DFT results

Ag6Co2Ti5Zr3 (I4mm) was studied in DFT (PBEsol) (remark: doubtful: it relaxed to a cell whose proportions differ from the given one's by over 8%), where its average volume per atom equals 16.4 Å^3/atom.

Within DFT (r2SCAN), Fe2Ge8As3P5 (P1) is found to have an average volume per atom of 18.1 Å^3/atom.

In8AlGaP4Sb6 (C2) was studied in DFT (PBEsol) (remark: doubtful: it relaxed to a cell whose proportions differ from the given one's by over 8%), where its average volume per atom equals 29.5 Å^3/atom.

AlZnCu2Te4 (Fmm2) was studied in DFT (PBEsol), where its average volume per atom equals 26.5 Å^3/atom.

Within DFT (PBEsol), Ag3PSe4 (Pmn2_1) is found to have an average volume per atom of 23.3 Å^3/atom.

Within SCAN0, RhAsSe (P2_13) is found to have an average volume per atom of 17.1 Å^3/atom.

Within DFT (PBEsol), In2Ce3LaGe4 (Amm2) is found to have an average volume per atom of 23.8 Å^3/atom.

Within DFT (r2SCAN), Al2Ni8NbTa (P-4m2) is found to have an average volume per atom of 12.1 Å^3/atom.

MgHg4Se4Te (Imm2) was studied in PET-MAD-S 1.6+D3(BJ) (machine-learned potential), where its average volume per atom equals 29.8 Å^3/atom.

CaZnIn4 (Cmcm) was studied in DFT (r2SCAN), where its average volume per atom equals 24.5 Å^3/atom.

Y5SiSe5 (C2/m) was studied in DFT (PBEsol), where its average volume per atom equals 25.2 Å^3/atom.

As measured, SnTi2 (P63/mmc) has a volume of 17.81 Å³/atom (diffraction). SnTi2 (Pnma) was studied in DFT (PBEsol), where its average volume per atom equals 17.8 Å^3/atom.